We ran HSE06 on AgAlSe2 (space group Fdd2) and found that its a-axis length is 8.497 Å, its cell parameter along the b axis is 8.498 Å, its unit cell dimension c is 10.97 Å, its density ρ is 4.910 g/cc, its mean nearest-neighbour (NN) spacing is 2.466 Å and its average distance d_avg from Al to the 4 nearest atoms is 2.397 Å. In experiments on AgAlSe2 (chalcopyrite, I-42d), the density is 5.07 g/cm³ (X-ray).

We ran r2SCAN on N substituting for C (site 1 of 3) in Zr6C5O (space group C2/m) (1 in 20) and found that its a-axis length is 5.741 Å, its cell parameter along the b axis is 9.951 Å, its unit cell dimension c is 5.742 Å, its mean distance between the dopant and its 6 nearest neighbours is 2.341 Å and its relative variation of the volume per atom is -0.314 %.

When ScHfPt6 (space group P4/mmm) is calculated with r2SCAN, the a-axis length is 3.994 Å and the unit cell dimension c is 7.977 Å.

We ran HSE06 on La2Hf2O5Se2 (space group I4/mmm) and found that its a-axis length is 4.055 Å, its unit cell dimension c is 24.73 Å, its density ρ is 7.125 g/cc, its mean nearest-neighbour (NN) spacing is 2.310 Å and its shortest interatomic contact is 1.933 Å.

When IrInO4 (space group I4_1md) is calculated with r2SCAN, the a-axis length is 6.588 Å and the unit cell dimension c is 6.546 Å.

When a nitrogen dopant on an oxygen site (N_O) (site 1 of 3) in Mg3MnO4 (space group Pmmm) (1 in every 16 substituted) is calculated with r2SCAN, the a-axis length is 2.995 Å, the cell parameter along the b axis is 4.298 Å, the unit cell dimension c is 5.999 Å, the mean distance between the dopant and its 6 nearest neighbours is 2.080 Å and the relative variation of the volume per atom is -0.097 %.

We ran r2SCAN on an iron dopant on a platinum site (Fe_Pt) in CaF2-type PtAl2 (1 in every 16 substituted) and found that its a-axis length is 5.898 Å, its mean distance between the dopant and its 8 nearest neighbours is 2.506 Å and its relative variation of the volume per atom is -0.343 %.

We ran r²SCAN+D3(BJ) on Bi substituting for S (site 2 of 2) in SiS2 (space group P21/c) (1 in 24) and found that its a-axis length is 6.285 Å, its cell parameter along the b axis is 7.816 Å, its unit cell dimension c is 5.941 Å, its mean distance between the dopant and its 2 nearest neighbours is 2.623 Å and its relative variation of the volume per atom is 3.493 %.

We ran r2SCAN on Ti2AlN (space group P63/mmc) and found that its a-axis length is 2.978 Å, its unit cell dimension c is 13.61 Å, its density ρ is 4.345 g/cc, its mean nearest-neighbour (NN) spacing is 2.263 Å and its shortest interatomic contact is 2.077 Å. Measurements on it find a = 2.989, c = 13.614 Å (211 MAX phase) and a density of 4.31 g/cm³ (hexagonal H phase, 298 K, calculated from lattice parameters).

We ran r2SCAN on an yttrium dopant on a lanthanum site (Y_La) (site 2 of 2) in La6PSb5 (space group C2/m) (1 in every 18 substituted) and found that its a-axis length is 7.919 Å, its cell parameter along the b axis is 13.71 Å, its unit cell dimension c is 7.911 Å, its mean distance between the dopant and its 6 nearest neighbours is 3.159 Å and its relative variation of the volume per atom is -0.921 %.

When Ti4SiBi2 (space group I4/mcm) is calculated with r2SCAN, the a-axis length is 10.50 Å, the unit cell dimension c is 4.928 Å, the density ρ is 7.792 g/cc, the mean nearest-neighbour (NN) spacing is 2.643 Å and the shortest interatomic contact is 2.464 Å.

When Ag substituting for Au (next to 12 Au) in PdAu7 (space group Fm-3m) (14.3% Ag) is calculated with r2SCAN, the a-axis length is 8.182 Å, the mean distance between the dopant and its 12 nearest neighbours is 2.893 Å and the relative variation of the volume per atom is -0.272 %.

We ran PBEsol on EuBrI (space group Pnma) and found that its a-axis length is 8.235 Å, its cell parameter along the b axis is 4.667 Å and its unit cell dimension c is 9.575 Å. In experiments on EuBrI (Pnma), a = 8.372, b = 4.74, c = 9.799 Å (293 K, diffraction, on the paper's own axes).

We ran r2SCAN on a cobalt dopant on an iron site (Co_Fe) (13-fold site) in Fe2Si (space group P-62m) (1 in every 18 substituted) and found that its a-axis length is 6.369 Å, its unit cell dimension c is 2.934 Å, its mean distance between the dopant and its 13 nearest neighbours is 2.613 Å and its relative variation of the volume per atom is -0.497 %.

We ran PBEsol on Zn2SSe (space group Pmc2_1) and found that its a-axis length is 3.881 Å, its cell parameter along the b axis is 6.723 Å, its unit cell dimension c is 6.373 Å, its density ρ is 4.830 g/cc, its mean nearest-neighbour (NN) spacing is 2.352 Å and its average distance d_avg from S to the 4 nearest atoms is 2.330 Å.

When Pd3CuZn2 (space group P4/mmm) is calculated with r2SCAN, the a-axis length is 3.044 Å and the unit cell dimension c is 8.880 Å.

When Bi2Sb4S2Te7 (space group P3m1) is calculated with r²SCAN+D3(BJ), the a-axis length is 4.231 Å and the unit cell dimension c is 30.32 Å.

When a barium dopant on a lanthanum site (Ba_La) in SrLaRu2Ge2 (space group P4mm) (1 in every 4 substituted) is calculated with r2SCAN, the a-axis length is 4.368 Å, the unit cell dimension c is 7.310 Å, the mean distance between the dopant and its 9 nearest neighbours is 3.353 Å and the relative variation of the volume per atom is 2.282 %.

We ran r2SCAN on Ca substituting for Pt in Ti3Pt (space group Pm-3n) (1 in 8) and found that its a-axis length is 5.080 Å, its mean distance between the dopant and its 12 nearest neighbours is 3.006 Å and its relative variation of the volume per atom is 3.319 %.

When InGa6P7 (space group P1) is calculated with r2SCAN, the a-axis length is 5.517 Å, the cell parameter along the b axis is 6.751 Å and the unit cell dimension c is 8.722 Å.

When a lead dopant on an indium site (Pb_In) in InAu2Sb (space group Pmmn) (x_Pb = 12.5%) is calculated with r2SCAN, the a-axis length is 4.402 Å, the cell parameter along the b axis is 5.574 Å, the unit cell dimension c is 7.558 Å, the mean distance between the dopant and its 6 nearest neighbours is 2.982 Å and the relative variation of the volume per atom is 0.935 %.

When a lanthanum dopant on an yttrium site (La_Y) in YScIn2N4 (space group P2_1/m) (1 in every 4 substituted) is calculated with r2SCAN, the a-axis length is 5.724 Å, the cell parameter along the b axis is 3.344 Å, the unit cell dimension c is 11.06 Å, the mean distance between the dopant and its 6 nearest neighbours is 2.475 Å and the relative variation of the volume per atom is 1.809 %.

When a tungsten dopant on a germanium site (W_Ge) in Zr3GeO8 (space group I-42m) (1 in every 4 substituted) is calculated with r2SCAN, the a-axis length is 5.035 Å, the unit cell dimension c is 10.47 Å, the mean distance between the dopant and its 4 nearest neighbours is 1.937 Å and the relative variation of the volume per atom is 0.572 %.

When an iron dopant on an aluminum site (Fe_Al) in paraelectric BaAl2O4 (x_Fe = 8.33%) is calculated with HSE06, the a-axis length is 5.227 Å, the unit cell dimension c is 8.913 Å, the mean distance between the dopant and its 4 nearest neighbours is 1.855 Å and the relative variation of the volume per atom is 0.951 %.